Computed values

Al4 In1 Pt1 Y1 in P4/mmm by MS-B86bl => D(E) averaged from about 0.2 eV below to about 0.2 eV above EF 0.385 states/eV per atom
As2 Cr3 O2 Sr2 in I-4m2 by r²SCAN => D(E) averaged from about 0.2 eV below to about 0.2 eV above EF 0.351 states/eV per atom, spin polarisation of the electronic states near the Fermi level 21.62 %, largest local spin magnetic moment μ_spin 3.357 μ_B; vs experimental value: As2 Cr3 O2 Sr2 (I4/mmm): ordered moment 2.19 μB (for Cr, 4 K, neutron powder diffraction)
WAl in Pmma by HSE06 => D(E) averaged from about 0.2 eV below to about 0.2 eV above EF 0.405 states/eV per atom, avg. Fermi velocity vF 5.770 10⁵ m/s
Hf1 Zr2 in P6/mmm, (0001) plane strained biaxially by -1% by HSE06 => D(E) averaged from about 0.2 eV below to about 0.2 eV above EF 0.516 states/eV per atom, avg. Fermi velocity vF 3.970 10⁵ m/s, strain energy Es 3.492 meV/atom, mean in-plane stress σ∥ (positive = tensile) -2.516 GPa
Cu1 Ge2 La1 Ni1 in I-4m2, in the unit cell of LaCuAuGe2 by WC => D(E) averaged from about 0.2 eV below to about 0.2 eV above EF 0.522 states/eV per atom
MgY2Rh2 in Immm by optPBE-vdW => D(E) averaged from about 0.2 eV below to about 0.2 eV above EF 0.540 states/eV per atom
F6 Hg1 Na3 in R3, at a pressure of 8 GPa by vdW-DF-cx (remark: doubtful: the average over energy may be far from the value at the Fermi level itself, and can even change the other way) => D(E) averaged from about 0.2 eV below to about 0.2 eV above EF 0.972 states/eV per atom
As4 B1 In4 P1 in Imm2 by r²SCAN => D(E) averaged from about 0.2 eV below to about 0.2 eV above EF 0.048 states/eV per atom